DFT results

Compound	Space group	Case	experimental value	Functional	Remark	Result
HfZr2NbO8	P2/m	-	-	MACE-MPA-0 (machine-learned potential)	-	shear modulus (Hill average) 94.03 GPa; Young's modulus (Hill average) 250.5 GPa; Poisson's ratio (Hill average) 0.332; longitudinal speed of sound in a polycrystal 7.168 km/s; transverse speed of sound in a polycrystal 3.595 km/s; elastic Debye temperature 538.7 K
B4P2AsSb	Cm	-	-	MACE-MPA-0 (machine-learned potential)	without LO-TO splitting	highest zone-center phonon frequency 571 cm-1
rock-salt VN	Fm-3m	-	shear modulus = 159 GPa (isotropic average), Young's modulus = 357 GPa (NaCl type); VN (Fm-3m): C11 = 533 GPa (film, line-focus acoustic microscopy), C12 = 135 GPa (film, line-focus acoustic microscopy), C44 = 133 GPa (film, line-focus acoustic microscopy)	LDA	-	density of states within about 0.2 eV of the Fermi level 0.778 states/eV per atom; shear modulus (Hill average) 182.9 GPa; Young's modulus (Hill average) 469.5 GPa; elastic constant C11 739.2 GPa; elastic constant C12 171.9 GPa; elastic constant C44 135.4 GPa
HfSnSe4	-	sheet	-	HSEsol	-	work function 6.3 eV
wurtzite InAs	P63mc	-	InAs (F-43m): shear modulus = 28 GPa, Young's modulus = 76 GPa (polycrystal)	MACE-MPA-0+D3(BJ) (machine-learned potential)	-	shear modulus (Hill average) 22.02 GPa; Young's modulus (Hill average) 58.61 GPa; elastic constant C11 87.58 GPa; elastic constant C12 50.25 GPa; elastic constant C13 32.82 GPa; elastic constant C33 112.0 GPa
MgZn3O4	R3m	+3% uniaxial strain along [1-100]	-	PET-OMat-S (machine-learned potential)	-	energy relative to the unstrained cell 4.366 meV/atom; uniaxial stress, positive in tension 3.948 GPa
Cd3MgS2Se2	Cmm2	-	-	PET-OMat-S (machine-learned potential)	-	lowest optical phonon at the zone centre (negative if imaginary) 46.23 cm⁻¹
Fe$_{3}$Co$_{3}$Zn$_{2}$C$_{2}$	P4mm	-1% biaxial strain in the (001) plane	-	PBEsol	-	strain normal to the (001) plane 0.511 %
Pt$_{4}$Se$_{7}$Te	Cm	-	-	r²SCAN+D3(BJ)	-	formation energy -0.4 eV/atom
TiNbMo$_{2}$	P2/m	-	-	PBE	-	density of states within about 0.2 eV of the Fermi level 1.131 states/eV per atom; mean Fermi velocity 3.955 10⁵ m/s
molybdenum vanadium rhenium sulfide Mo2VReS8	P-6m2, No. 187	+1% isotropic strain within the (0001) plane	-	PBE+D3(BJ)	-	strain normal to the (0001) plane -0.389 %
SnO$_{2}$	-	2D form, -1% uniaxial strain in its plane, at right angles to a shortest lattice vector	-	PBEsol	doubtful	hole mass (harmonic mean over directions) 3.615 m_e
Mg3Cd2O5	I4/mmm	+1.2% biaxial strain in the (100) plane	-	vdW-DF-cx	doubtful	hole mass (harmonic mean over directions) 0.694 m_e
HfSn$_{2}$SSe$_{5}$	-	2D form, +1.5% biaxial strain in its plane	-	LDA	-	electron affinity 5.8 eV
monoclinic CoSb$_{2}$	-	+1% biaxial strain in the (001) plane	-	PBEsol	-	density of states within about 0.4 eV of the Fermi level 0.284 states/eV per atom; energy relative to the unstrained cell 2.904 meV/atom; mean in-plane stress, positive in tension 2.427 GPa
AuCuSnBi	P3m1	-	-	PBEsol	-	lattice constant a 4.365 Å; lattice constant c 5.268 Å; density 11.24 g/cm³; mean distance to the nearest neighbour 2.688 Å
GeSi$_{3}$	P3m1	-	-	GFN1-xTB (tight binding)	-	elastic constant C44 31.94 GPa; Poisson's ratio (Hill average) 0.283; Vickers hardness (empirical estimate) 6.202 GPa; longitudinal speed of sound in a polycrystal 6.854 km/s; transverse speed of sound in a polycrystal 3.772 km/s; elastic Debye temperature 442.9 K
AgAl	R-3m	-1.2% biaxial strain in the (0001) plane	-	PBEsol	-	lattice constant a 2.885 Å; lattice constant c 13.29 Å; density 7.013 g/cm³; mean distance to the nearest neighbour 2.771 Å; shortest distance from Ag to its first shell of neighbours 2.771 Å; longest distance from Ag to its first shell of neighbours 2.885 Å
Sn3Ge8Si3	Cm	-	-	PBE	-	shortest distance from Sn to its first shell of neighbours 2.589 Å; longest distance from Sn to its first shell of neighbours 2.800 Å
Dy6Co6P17	I-43m	-	-	PBE	-	formation energy -0.8 eV/atom
WS3	P4/nmm	-	-	PBE	-	formation energy -0.1 eV/atom
BaPbTi$_{2}$O$_{6}$	I4mm	+1% biaxial strain in the (110) plane	-	PBEsol	doubtful: it relaxed to a cell whose proportions differ from the given one's by over 8%	volume 13 Å³/atom
Pt$_{3}$PdSi$_{4}$	Pm	-0.8% biaxial strain in the (001) plane	-	PET-OMat-S (machine-learned potential)	-	volume 15 Å³/atom
Hf$_{2}$Zr$_{3}$CN$_{4}$	R-3m	-	-	SevenNet-l3i5 (machine-learned potential)	-	elastic constant C44 149.0 GPa; Poisson's ratio (Hill average) 0.280; longitudinal speed of sound in a polycrystal 6.685 km/s; transverse speed of sound in a polycrystal 3.694 km/s; elastic Debye temperature 532.0 K